Ge2 In3 in R-3m / rVV10 / calculated density: 6.458 g/cm^3 / avg. NN distance rNN: 3.191 Å / a: 3.313 Å / lattice parameter c: 39.74 Å / ⟨dNN⟩ (In site, 12-fold coordination): 3.314 Å
wurtzite tin carbide / MACE-MPA-0 (machine-learned potential) / volume per atom: 16 Å³/atom
HfSnSiGeO8 in Imm2 / WC / CBM effective mass: 0.31 m_e
GeTe (germanium telluride), free-standing 2D crystal, biaxial in-plane strain ε = -1% / DFT (r2SCAN) / avg. NN distance rNN: 2.715 Å / distance between the outermost atomic planes: 2.957 Å / shortest Te–neighbor distance in the first coordination shell: 2.715 Å / maximum first-shell Te–neighbour separation r_max: 3.316 Å
Ta7NbC8 in C2/m, +1% biaxial strain in the (001) plane / DFT-PBE / a: 20.98 Å / lattice parameter b: 3.195 Å / lattice parameter c: 5.449 Å / calculated density: 13.29 g/cm^3 / avg. NN distance rNN: 2.239 Å / shortest Nb–neighbor distance in the first coordination shell: 2.257 Å
CrAuAg in Cmcm / DFT-PBE / maximum spin magnetic moment on a single atom: 3.580 μ_B
Mo6PbS8 in R-3, -1.2% biaxial strain in the (0001) plane / DFT-PBEsol / theoretical Eg: 0.0 eV
N2 Sc1 Y1 in R-3m / hybrid DFT (HSE06) / theoretical Eg: 0.9 eV
M'-type lutetium tantalate, uniaxial [010] strain of +1.5%, laterally clamped / AM05 / theoretical direct gap Eg,dir: 4.362 eV
NbSiO4 in P2 / BLYP / volume per atom: 19 Å³/atom
CaCu5-type LaCo5, +1.5% biaxial strain parallel to (0001) / DFT-PBE / volume per atom: 15 Å³/atom; vs experimental value: unstrained LaCo5 (P6/mmm): volume 14.96 Å³/atom (diffraction)
Co2 Pd1 Pt3 Si3 in Amm2, under uniaxial strain of +0.75% in the [100] direction / DFT-PBEsol / a: 3.508 Å / lattice parameter b: 11.03 Å / lattice parameter c: 6.251 Å / calculated density: 12.27 g/cm^3 / avg. NN distance rNN: 2.374 Å / shortest Pd–neighbor distance in the first coordination shell: 2.353 Å